First-principles data

Compound  Symmetry  System  lab value  Functional  Remark  Highest optical phonon frequency at Γ [cm⁻¹]
Ti3Au  P4/mmm, no. 123  -1% (001) biaxial strain  -  EAM (force field)  doubtful: it relaxed to a cell whose proportions differ from the given one's by over 8%; without LO-TO splitting  257
MgCdGe2As4  I-4, no. 82  P = 2 GPa  -  r²SCAN  without LO-TO splitting  309
KNa4CuO2Se  P4/mmm, no. 123  +3% uniaxial strain parallel to [001]  -  r²SCAN  without LO-TO splitting  629
Mg3ZrIr4  P4/mmm, no. 123  -  -  SevenNet-0 (machine-learned potential)  without LO-TO splitting  322
V5Ga  Cmmm, no. 65  at the lattice parameters of V5Si  -  HSE  without LO-TO splitting  356
zinc blende AlAs  -  under +3% shear between [001] and [110]  unstrained AlAs (zinc blende, F-43m): highest zone-centre phonon = 363 cm⁻¹ (Raman)  GGA-PBEsol  without LO-TO splitting  356
MgGeBi2  I-42d, no. 122  -  -  r²SCAN  without LO-TO splitting  233
alpha-Bi2SeO5  Aem2  +1.5% biaxial strain in the (001) plane  -  r2SCAN+D3(BJ)  without LO-TO splitting  816
Rh3Ga2Al  P4/mmm  on the lattice of Co3Ga2Al  -  HSE  without LO-TO splitting  466
MgIn2HfO6  R3  -4.5% uniaxial strain along [11-20]  -  HSE  without LO-TO splitting  690
PdCu2Sn2  P-6m2, no. 187  -  -  DFT-LDA  without LO-TO splitting  247
ordered InAs0.75Sb0.25  R3m, no. 160  -  -  r²SCAN  without LO-TO splitting  219
Nb6InBi  Pm-3, no. 200  -  -  GGA-PBEsol  without LO-TO splitting  200
KBrF2  P63/mmc, no. 194  -  -  HSE  without LO-TO splitting  518
chalcopyrite MgSiAs2  -  -  -  GGA-PBEsol  without LO-TO splitting  389
TaNiSi  F-43m, no. 216  +2% (001) biaxial strain  -  r²SCAN  without LO-TO splitting  318
KTlSSe  I212121, no. 24  -  -  r²SCAN  without LO-TO splitting  289
PdSe2Br6  P-1, no. 2  P = 3 GPa  -  r2SCAN+D3(BJ)  without LO-TO splitting  287
TaMo2Si6  C222  -  -  GGA-PBEsol  without LO-TO splitting  427
Ga2MoWO8F2  P-4m2, no. 115  -1.6% uniaxial strain parallel to [100]  -  HSE  without LO-TO splitting  1063
Ni6In5Sn  R32  -  -  r²SCAN  without LO-TO splitting  227
K2CdO2  I4/mmm, no. 139  -  -  r²SCAN  without LO-TO splitting  634
GaPSSe3  P1  -  -  r²SCAN  without LO-TO splitting  508
Cu2PbGeCl6  R-3, no. 148  -  -  r²SCAN  without LO-TO splitting  261